First-principles data

With PET-OMat-S (machine-learned potential), we obtain for monoclinic PtPd$_{2}$NiSi$_{4}$ [Pm] ((001) biaxial strain, ε = -2.4%) an E(ε) − E(0) of 11.04 meV atom⁻¹ and an average in-plane stress (tensile positive) of -5.252 GPa.

Calculations on Ni8Ge3Si5 [Pm] (-0.75% biaxial strain in the (001) plane) with PET-OMat-S (machine-learned potential) yield an E(ε) − E(0) of 0.999 meV atom⁻¹ and an average in-plane stress (tensile positive) of -1.681 GPa.

With DFT (PBE), we obtain for an ultrathin sheet of WTe$_{2}$ (in-plane ε$_{xx}$ = ε$_{yy}$ = -1%) an E$_{vac}$ − E$_{CBM}$ of 3.49 eV.

With r2SCAN meta-GGA, we obtain for orthorhombic RuIrO$_{4}$ [Cmmm] a longest Ru bond length in the first coordination shell of 1.988 Å.

Calculations on orthorhombic YSc$_{2}$N$_{3}$ [Immm] with DFT (PBE) yield a lowest optical phonon frequency at Γ (imaginary shown as negative) of 134.3 cm⁻¹.

Calculations on cubic CsGeCl$_{3}$ with RPBE yield an effective mass of electrons of 0.24 m₀.

Calculations on monoclinic W$_{3}$TaSe$_{3}$Te$_{5}$ [Pm] with PBE+D3(BJ) yield a volume per atom of 23.1 Å³ per atom.

With PET-OMat-S (machine-learned potential), we obtain for tetragonal AgSe$_{3}$ [P4/mmm] (remark: doubtful: it includes the strain energy of another functional's geometry) a heat of formation of 0.15 eV atom⁻¹.

Calculations on orthorhombic Ba$_{2}$CaTi$_{3}$O$_{9}$ [Cmmm] with r2SCAN meta-GGA yield a heat of formation of -3.39 eV atom⁻¹.

Calculations on tetragonal LaPd$_{2}$Sb$_{2}$ [P4/nmm] ((100) biaxial strain, ε = +1%) with DFT (PBEsol) yield a volume per atom of 22.4 Å³ per atom.

Calculations on an ultrathin sheet of TiSe$_{2}$ with DFT (PBEsol) (remark: without LO-TO splitting) yield a highest optical phonon frequency at Γ of 310 cm⁻¹.

With PET-MAD-S 1.6 (machine-learned potential), we obtain for monoclinic AgAlTe$_{2}$O$_{8}$ [P2/c] a shear modulus (VRH average) of 47.42 GPa, an aggregate Young's modulus Y (VRH) of 125.9 GPa, a VRH Poisson's ratio of 0.327, a v$_{L}$ (polycrystal) of 5.478 km/s, a S-wave velocity of the polycrystalline material of 2.777 km/s and a Debye temperature from elastic wave velocities of 408.7 K.

Calculations on trigonal HgMn$_{3}$Te$_{4}$ [P$\bar{3}$m1] (treated as non-magnetic) with DFT-LDA (remark: doubtful: it includes the strain energy of another functional's geometry) yield an energy referenced to the solution from a ferromagnetic initial guess of 25.09 meV per Mn atom.

With DFT (PBEsol), we obtain for C15 MgZn$_{2}$ [Fd$\bar{3}$m] (biaxially strained by -3% in the (001) plane, cell otherwise fixed) (remark: doubtful) an E(ε) − E(0) of 18.82 meV atom⁻¹.

Calculations on trigonal GaAlAsSb [P3m1] with DFT-LDA yield a compression modulus of 64 GPa.

Calculations on orthorhombic GaAlNSb [Pmm2] with DFT (PBE) yield a volume per atom of 19.1 Å³ per atom.

With revPBE, we obtain for monoclinic TaNb$_{2}$N$_{3}$ [C2/m] (under an applied pressure of 7.5 GPa) a DOS within ~0.4 eV of E$_{F}$ of 0.406 states/eV per atom.

With r2SCAN meta-GGA, we obtain for AlB2-type MgB2 [P6/mmm] (+4.5% uniaxial strain along [1-100], other dimensions held) a lowest optical phonon frequency at Γ (imaginary shown as negative) of 313.6 cm⁻¹.

Calculations on trigonal Na$_{2}$InScO$_{4}$ [P$\bar{3}$m1] (same cell size and shape as Cu$_{2}$InScO$_{4}$) with SCAN yield a calculated direct band gap of 2.096 eV.

With DFT (PBEsol), we obtain for cubic LiCaPb$_{2}$ [F$\bar{4}$3m] a calculated electronic band gap of 0.00 eV.

With DFT (PBEsol), we obtain for orthorhombic HfMoTi$_{2}$O$_{8}$ [Pmmm] a heat of formation of -2.89 eV atom⁻¹.

Calculations on Cd8SSe7 [Pm] (+4.5% shear strain between [100] and [001]) with DFT (PBEsol) yield a calculated direct band gap of 0.526 eV.

With Buckingham (force field), we obtain for rutile TiO2 [P42/mnm] (+2.4% biaxial strain in the (001) plane) an E(ε) − E(0) of 15.63 meV atom⁻¹ and an average in-plane stress (tensile positive) of 9.938 GPa.

With PET-OMAD-S (machine-learned potential), we obtain for Sn2Cd2Se3Te [Pmmm] (+2.25% biaxial strain in the (001) plane, other dimensions held) an E(ε) − E(0) of 9.866 meV atom⁻¹ and an average in-plane stress (tensile positive) of 2.627 GPa.

Calculations on orthorhombic In$_{3}$Al$_{3}$P$_{3}$Sb$_{2}$As [Pmm2] with r2SCAN meta-GGA yield a unit-cell edge length a of 4.171 Å, a lattice constant b of 12.81 Å, a unit-cell parameter c of 5.857 Å, a density of 4.441 g/cm³ and a mean nearest-neighbour (NN) spacing of 2.506 Å.

Calculations on tetragonal CsRbPb$_{2}$I$_{6}$ [P4/mmm] with DFT-LDA yield a harmonic mean of the directional hole effective masses of 0.112 m₀.

In the lab, unstrained CdS (P63mc) shows a Poisson's ratio of 0.364 (isotropic average of measured elastic constants), a longitudinal speed of sound of 4.5 km/s (300 K) and a transverse speed of sound of 1.8 km/s (300 K). In the lab, unstrained CdS (wurtzite, P63mc) shows a C44 of 15.04 GPa and a Debye temperature of 215 K (calorimetric, low-temperature limit). Calculations on hexagonal CdS [P6$_{3}$mc] (same cell size and shape as CdSe) with Stillinger-Weber (force field) yield an elastic stiffness constant C$_{44}$ of 33.65 GPa, a VRH Poisson's ratio of 0.181, a v$_{L}$ (polycrystal) of 4.625 km/s, a S-wave velocity of the polycrystalline material of 2.885 km/s and a Debye temperature from elastic wave velocities of 312.8 K.

Calculations on ZrGeSiN4 [No. 8] with mBJ yield an effective mass of electrons of 0.28 m₀.

As measured, unstrained C (P63/mmc) has a volume of 5.56 Å³/atom (diffraction). With rSCAN, we obtain for lonsdaleite (C) [P6$_{3}$/mmc] ((0001) biaxial strain, ε = -1%) a volume per atom of 5.5 Å³ per atom.

With r2SCAN meta-GGA, we obtain for tetragonal MgAu$_{6}$Zn [P4/mmm] a volume per atom of 17.0 Å³ per atom.

Calculations on hexagonal NaMg$_{14}$Nb [P$\bar{6}$m2] with WC yield a DOS within ~0.4 eV of E$_{F}$ of 0.544 states/eV per atom.

With MACE-MPA-0 (machine-learned potential), we obtain for monoclinic Y$_{4}$PO$_{4}$Cl [P2/m] a volume per atom of 17.1 Å³ per atom.